First-principles data

compound & symmetry & measured & method & remark & result \\
\hline
Au2HfAl & Fm-3m & a = 6.55 Å (Cu2AlMn type, from two-phase alloy of this nominal composition, X-ray powder diffraction) & HSEsol & - & a-axis length 6.531 Å \\
CsCl-type ZrCo & - & a = 3.181 Å (CsCl type) & r²SCAN+D4 & - & a-axis length 3.203 Å \\
Na2In2GeS6 & Cc, no. 9 & a = 12.165, b = 7.821, c = 12.236 Å (single crystal, 293 K, single-crystal X-ray diffraction, on the paper's own axes) & B3LYP & - & a-axis length 12.431 Å; cell parameter along the b axis 8.055 Å; lattice parameter c 12.664 Å; ∠(a, c) 108.59 ° \\
Sb2O5 & C2/c & a = 12.65, b = 4.78, c = 5.42 Å (powder, X-ray diffraction, on the paper's own axes) & optB86b-vdW & - & a-axis length 12.786 Å; cell parameter along the b axis 4.851 Å; lattice parameter c 5.481 Å; ∠(a, c) 103.74 ° \\
tetragonal FeTe & - & a = 3.821, c = 6.269 Å (tetragonal) & optB88-vdW & - & a-axis length 3.751 Å; lattice parameter c 6.524 Å \\
Li2B4O7 & I4_1cd, no. 110 & a = 9.477 Å & DFT-PBEsol & - & a-axis length 9.476 Å; lattice parameter c 10.542 Å \\
delafossite CuAlO2 & R-3m & a = 2.86, c = 16.94 Å (3-layer polytype, powder) & DFT-PBEsol & - & a-axis length 2.850 Å; lattice parameter c 16.903 Å \\
chromite (FeCr2O4) & - & a = 8.37 Å (H1_1 (spinel type), diffraction) & DFT-PBEsol & - & a-axis length 8.258 Å \\
CsMnBr3 & P6_3/mmc, no. 194 & a = 7.618 Å (CsNiCl3 type) & DFT-HSE06 & - & a-axis length 7.804 Å; lattice parameter c 6.561 Å \\
AlOCl & Pmmn, no. 59 & a = 3.61, b = 3.62, c = 7.67 Å (diffraction, on the paper's own axes) & revTPSS & it relaxed far from the starting structure & a-axis length 3.154 Å; cell parameter along the b axis 3.646 Å; lattice parameter c 9.490 Å \\
Zn2MoO4(TeO3) & P2_1, no. 4 & - & AM05 & - & a-axis length 5.157 Å; cell parameter along the b axis 8.621 Å; lattice parameter c 7.288 Å; ∠(a, c) 100.89 ° \\
hcp Mg & - & a = 3.21 Å (hex) & BEEF-vdW & - & a-axis length 3.186 Å; lattice parameter c 5.232 Å \\
L12 YPd3 & - & a = 4.076 Å (ordered Cu3Au type) & rev-vdW-DF2 & - & a-axis length 4.095 Å \\
ErSi & Cmcm, no. 63 & a = 4.19, b = 10.35, c = 3.78 Å (diffraction, on the paper's own axes) & r²SCAN0 & - & a-axis length 4.214 Å; cell parameter along the b axis 10.392 Å; lattice parameter c 3.772 Å \\
TiMn2 Laves phase & - & a = 4.825, c = 7.917 Å (C14) & MS2 & - & a-axis length 4.755 Å; lattice parameter c 7.844 Å \\
rocksalt ThS & - & a = 5.68 Å (rock-salt) & r²SCAN-L & - & a-axis length 5.728 Å \\
Ni2HfGa & Fm-3m, no. 225 & a = 6.045 Å (diffraction) & rev-vdW-DF2 & - & a-axis length 6.045 Å \\
orthorhombic OsB2 & - & a = 4.685, b = 2.873, c = 4.077 Å (orthorhombic, powder XRD, on the paper's own axes) & revTPSS & - & a-axis length 2.853 Å; cell parameter along the b axis 4.662 Å; lattice parameter c 4.072 Å \\
CsGdHgSe3 & Cmcm, no. 63 & a = 4.238, b = 15.73, c = 11.011 Å (153 K, diffraction, on the paper's own axes) & BEEF-vdW & - & a-axis length 4.388 Å; cell parameter along the b axis 16.449 Å; lattice parameter c 11.358 Å \\
rock-salt ThC & Fm-3m & a = 5.338 Å (NaCl type) & PBE0 & - & a-axis length 5.360 Å \\
hcp Cd & P6_3/mmc, no. 194 & a = 2.974, c = 5.606 Å (hcp, 298 K) & DFT-r2SCAN & - & a-axis length 2.956 Å; lattice parameter c 5.846 Å \\
hexagonal WC & P-6m2, no. 187 & a = 2.9, c = 2.83 Å (hexagonal) & r²SCAN+D4 & - & a-axis length 2.907 Å; lattice parameter c 2.831 Å \\
α-AgGaO2 & - & a = 2.989, c = 18.534 Å (3-layer polytype, powder) & AM05 & - & a-axis length 2.992 Å; lattice parameter c 18.540 Å \\
chalcopyrite CuGaS2 & - & a = 5.36, c = 10.49 Å (tetragonal) & MS2 & - & a-axis length 5.323 Å; lattice parameter c 10.527 Å \\